Computed values

Ca2Al2Se5 (P-3m1); HSE06+D3; cell volume per atom: 26.0 Å^3/atom
Zr3Sn (Cmcm); GGA-PBEsol; cell volume per atom: 21.5 Å^3/atom [observed: Zr3Sn (Pm-3n): volume = 22.31 Å³/atom (diffraction)]
Ag2In3Bi (Fmm2); GGA-PBEsol; cell volume per atom: 22.9 Å^3/atom
Nb3Ir (Pm-3n), +1.2% biaxial strain in the (111) plane; MACE-MPA-0 (machine-learned potential); cell volume per atom: 17.6 Å^3/atom [observed: unstrained Nb3Ir (Pm-3n): volume = 16.92 Å³/atom (diffraction)]
Cu2SnSTe2 (P3m1); GGA-PBEsol; cell volume per atom: 20.6 Å^3/atom
Ti2PtS6 (C2/m), at 6 GPa; r2SCAN+D3(BJ); cell volume per atom: 17.5 Å^3/atom
sodium oxide (Na2O) (Pnma); r²SCAN; cell volume per atom: 12.8 Å^3/atom [observed: Na2O (Fm-3m): volume = 14.25 Å³/atom (diffraction)]
NaLiInGaS4 (P1); GGA-PBEsol; cell volume per atom: 23.5 Å^3/atom
HfPtGe (Pnma), +0.5% isotropic strain within the (010) plane; HSE; cell volume per atom: 16.9 Å^3/atom
CaPbGe2O6 (Fm-3m); GGA-PBEsol; cell volume per atom: 10.9 Å^3/atom
NaLi3Au4Br8 (R-3m), +1.2% biaxial strain in the (0001) plane; HSE; cell volume per atom: 30.0 Å^3/atom
C40 molybdenum disilicide, ε_[11-20] = -1.5%, uniaxial; TPSS; cell volume per atom: 13.2 Å^3/atom [observed: unstrained MoSi2 (I4/mmm): volume = 13.42 Å³/atom (diffraction)]